First-principles data

HgCd$_{3}$SeTe$_{3}$ in Cm, monoclinic | HSE06 | crystallographic density D$_{x}$: 6.147 g cm⁻³ | mean distance to the closest neighbouring atom: 2.758 Å | length of lattice vector a: 16.91 Å | cell length b: 4.572 Å | lattice constant c: 7.901 Å | lattice angle β of the conventional cell: 117.8 degrees
Ga7PAs4Sb2 in R3m | r²SCAN | crystallographic density D$_{x}$: 5.234 g cm⁻³ | mean distance to the closest neighbouring atom: 2.468 Å | length of lattice vector a: 4.083 Å | lattice constant c: 70.04 Å | average nearest-neighbor distance at the 4-coordinate Ga site: 2.502 Å
Pt$_{3}$Sn in Pmmn, orthorhombic | r²SCAN | crystallographic density D$_{x}$: 17.77 g cm⁻³ | mean distance to the closest neighbouring atom: 2.803 Å | length of lattice vector a: 4.673 Å | cell length b: 5.743 Å | lattice constant c: 4.901 Å | average nearest-neighbor distance at the 12-coordinate Pt site: 2.857 Å
Na2SnF6 in P-31m | PBEsol | crystallographic density D$_{x}$: 3.733 g cm⁻³ | mean distance to the closest neighbouring atom: 2.059 Å | length of lattice vector a: 5.491 Å | lattice constant c: 4.746 Å | average nearest-neighbor distance at the 6-coordinate Sn site: 1.992 Å [measured: Na2SnF6 (tetragonal): density = 3.64 g/cm³]
Cd5STe4 in C2/m | r²SCAN | crystallographic density D$_{x}$: 6.807 g cm⁻³ | mean distance to the closest neighbouring atom: 2.860 Å | length of lattice vector a: 14.16 Å | cell length b: 4.207 Å | lattice constant c: 10.43 Å | lattice angle β of the conventional cell: 119.8 degrees
Al$_{4}$BN$_{4}$P in R3m, rhombohedral, P = 1 GPa | r²SCAN | crystallographic density D$_{x}$: 3.143 g cm⁻³ | mean distance to the closest neighbouring atom: 1.835 Å | average distance from the P site to the atoms in its nearest-neighbour shell: 2.231 Å
WSn2S6 in R-3 | r²SCAN+rVV10 | crystallographic density D$_{x}$: 5.120 g cm⁻³ | mean distance to the closest neighbouring atom: 2.451 Å | length of lattice vector a: 6.358 Å | lattice constant c: 17.05 Å | average nearest-neighbor distance at the 6-coordinate W site: 2.407 Å
C16H8F2N2Se2 in P21/c | rVV10 | crystallographic density D$_{x}$: 2.039 g cm⁻³ | mean distance to the closest neighbouring atom: 1.254 Å | length of lattice vector a: 9.024 Å | cell length b: 5.661 Å | lattice constant c: 13.98 Å | lattice angle β of the conventional cell: 104.7 degrees
BaSrCdLaTe$_{4}$ in P2/m, monoclinic | r²SCAN | crystallographic density D$_{x}$: 5.625 g cm⁻³ | mean distance to the closest neighbouring atom: 3.242 Å | length of lattice vector a: 8.056 Å | cell length b: 4.648 Å | lattice constant c: 8.250 Å | lattice angle β of the conventional cell: 109.5 degrees
YGaN$_{2}$ in P$\bar{3}$m1, trigonal | r²SCAN | crystallographic density D$_{x}$: 6.433 g cm⁻³ | mean distance to the closest neighbouring atom: 2.279 Å | length of lattice vector a: 3.260 Å | lattice constant c: 15.71 Å | average nearest-neighbor distance at the 6-coordinate Y site: 2.369 Å
AuCu5P in P4/mmm | r²SCAN | crystallographic density D$_{x}$: 9.753 g cm⁻³ | mean distance to the closest neighbouring atom: 2.419 Å | length of lattice vector a: 3.856 Å | lattice constant c: 6.249 Å | average nearest-neighbor distance at the 12-coordinate Au site: 2.678 Å
K$_{3}$SF in Pm$\bar{3}$m, cubic | r²SCAN | crystallographic density D$_{x}$: 2.213 g cm⁻³ | mean distance to the closest neighbouring atom: 2.717 Å | length of lattice vector a: 5.018 Å | average nearest-neighbor distance at the 12-coordinate S site: 3.548 Å
Fe5Co6Pb in Immm | PBEsol | crystallographic density D$_{x}$: 9.790 g cm⁻³ | mean distance to the closest neighbouring atom: 2.398 Å | length of lattice vector a: 4.012 Å | cell length b: 5.877 Å | lattice constant c: 12.09 Å | average nearest-neighbor distance at the 8-coordinate Pb site: 2.599 Å
Co2Si in Fm-3m | r²SCAN | crystallographic density D$_{x}$: 6.784 g cm⁻³ | mean distance to the closest neighbouring atom: 2.264 Å | length of lattice vector a: 5.228 Å | average nearest-neighbor distance at the 10-coordinate Co site: 2.474 Å [measured: Co2Si (orthorhombic, Pnma): density = 7.43 g/cm³]
Pt$_{2}$PdNi$_{4}$ in C2/m, monoclinic, ferromagnetic (010) planes stacked antiferromagnetically | PBEsol (remark: doubtful: a label or description may not fit the structure that was computed) | crystallographic density D$_{x}$: 13.98 g cm⁻³ | mean distance to the closest neighbouring atom: 2.504 Å
InGa$_{4}$As$_{3}$Bi$_{2}$ in R3m, rhombohedral | r²SCAN | crystallographic density D$_{x}$: 6.258 g cm⁻³ | mean distance to the closest neighbouring atom: 2.559 Å | length of lattice vector a: 4.265 Å | lattice constant c: 52.38 Å | average nearest-neighbor distance at the 4-coordinate Bi site: 2.687 Å
Zr$_{2}$Ti$_{2}$Si$_{3}$GeTe$_{4}$ in Pm, monoclinic | PBEsol | crystallographic density D$_{x}$: 6.581 g cm⁻³ | mean distance to the closest neighbouring atom: 2.701 Å | length of lattice vector a: 7.310 Å | cell length b: 7.308 Å | lattice constant c: 9.647 Å | lattice angle β of the conventional cell: 112.2 degrees
Sr2CrF6 in Cmce | PBEsol | crystallographic density D$_{x}$: 4.181 g cm⁻³ | mean distance to the closest neighbouring atom: 2.176 Å | length of lattice vector a: 16.57 Å | cell length b: 5.722 Å | lattice constant c: 5.717 Å | average nearest-neighbor distance at the 4-coordinate Cr site: 1.950 Å
Cu$_{2}$CdGeTe$_{4}$ in P1, triclinic | r²SCAN | crystallographic density D$_{x}$: 5.892 g cm⁻³ | mean distance to the closest neighbouring atom: 2.593 Å | length of lattice vector a: 7.467 Å | cell length b: 7.522 Å | lattice constant c: 8.719 Å [measured: Cu2CdGeTe4 (tetragonal, I-42m): density = 6.05 g/cm³]
NaCl, +2.25% (110) biaxial strain | PBEsol | crystallographic density D$_{x}$: 2.135 g cm⁻³ | mean distance to the closest neighbouring atom: 2.816 Å | shortest Na–neighbor distance in the first coordination shell: 2.816 Å | first-shell Na bond distance (max.): 2.868 Å | strain perpendicular to the (110) plane: -1.527 % [measured: unstrained NaCl (rock salt, Fm-3m): density = 2.165 g/cm³]
Fe2Al3 in P-3m1 | PBEsol (remark: not the ground state) | crystallographic density D$_{x}$: 4.543 g cm⁻³ | mean distance to the closest neighbouring atom: 2.385 Å | length of lattice vector a: 4.081 Å | lattice constant c: 4.882 Å | average distance from the Al site to the atoms in its nearest-neighbour shell: 2.648 Å
Ir$_{3}$Rh$_{3}$Pt$_{2}$Al$_{8}$ in Fmm2, orthorhombic, Fmm2-ordered, unlike-pair fraction 43% | r²SCAN | crystallographic density D$_{x}$: 11.37 g cm⁻³ | mean distance to the closest neighbouring atom: 2.590 Å | length of lattice vector a: 6.476 Å | cell length b: 8.203 Å | lattice constant c: 16.40 Å
D022 TaAl$_{3}$ | r²SCAN | crystallographic density D$_{x}$: 6.959 g cm⁻³ | mean distance to the closest neighbouring atom: 2.711 Å | length of lattice vector a: 3.834 Å | lattice constant c: 8.501 Å | average nearest-neighbor distance at the 12-coordinate Ta site: 2.812 Å [measured: density = 7.02 g/cm³ (298 K), a = 3.842, c = 8.553 Å (diffraction)]
LuRu$_{2}$GaC in Cmcm, orthorhombic | PBEsol | crystallographic density D$_{x}$: 10.51 g cm⁻³ | mean distance to the closest neighbouring atom: 2.107 Å | length of lattice vector a: 3.194 Å | cell length b: 11.92 Å | lattice constant c: 7.621 Å | average nearest-neighbor distance at the 4-coordinate Lu site: 2.510 Å
Pt$_{5}$Li$_{4}$ in I4/mmm, tetragonal | r²SCAN | crystallographic density D$_{x}$: 12.81 g cm⁻³ | mean distance to the closest neighbouring atom: 2.584 Å | length of lattice vector a: 8.258 Å | lattice constant c: 3.813 Å | average nearest-neighbor distance at the 12-coordinate Pt site: 2.699 Å
ZrNbCr2Ge2 in P4mm | r²SCAN | crystallographic density D$_{x}$: 7.705 g cm⁻³ | mean distance to the closest neighbouring atom: 2.569 Å | length of lattice vector a: 3.663 Å | lattice constant c: 6.961 Å | average nearest-neighbor distance at the 8-coordinate Cr site: 2.548 Å
W$_{2}$Ru$_{3}$IrCo$_{2}$ in Pmm2, orthorhombic | r²SCAN | crystallographic density D$_{x}$: 15.27 g cm⁻³ | mean distance to the closest neighbouring atom: 2.615 Å | length of lattice vector a: 3.766 Å | cell length b: 3.783 Å | lattice constant c: 7.486 Å | average nearest-neighbor distance at the 12-coordinate W site: 2.662 Å
NbMo$_{2}$S$_{3}$Se$_{3}$ in Cm, monoclinic | r²SCAN+D3(BJ) | crystallographic density D$_{x}$: 5.828 g cm⁻³ | mean distance to the closest neighbouring atom: 2.455 Å | length of lattice vector a: 12.55 Å | cell length b: 3.304 Å | lattice constant c: 9.875 Å | lattice angle β of the conventional cell: 120.7 degrees
BeCd$_{3}$S$_{2}$Se$_{2}$ in R3m, rhombohedral | PBEsol | crystallographic density D$_{x}$: 4.999 g cm⁻³ | mean distance to the closest neighbouring atom: 2.402 Å | length of lattice vector a: 4.034 Å | lattice constant c: 40.18 Å | average nearest-neighbor distance at the 4-coordinate Cd site: 2.545 Å
In5Ga3Se8 in Pm | PBEsol | crystallographic density D$_{x}$: 6.090 g cm⁻³ | mean distance to the closest neighbouring atom: 2.573 Å | length of lattice vector a: 4.477 Å | cell length b: 4.012 Å | lattice constant c: 21.48 Å | lattice angle β of the conventional cell: 90.24 degrees
ScTaN$_{2}$O in P4mm, tetragonal | HSE06 | crystallographic density D$_{x}$: 6.342 g cm⁻³ | mean distance to the closest neighbouring atom: 1.962 Å | length of lattice vector a: 3.817 Å | lattice constant c: 4.850 Å | average nearest-neighbor distance at the 4-coordinate Sc site: 2.117 Å
MgCu2SiTe4 in Amm2 | r²SCAN | crystallographic density D$_{x}$: 5.107 g cm⁻³ | mean distance to the closest neighbouring atom: 2.563 Å | length of lattice vector a: 4.380 Å | cell length b: 8.593 Å | lattice constant c: 11.92 Å | average nearest-neighbor distance at the 4-coordinate Si site: 2.640 Å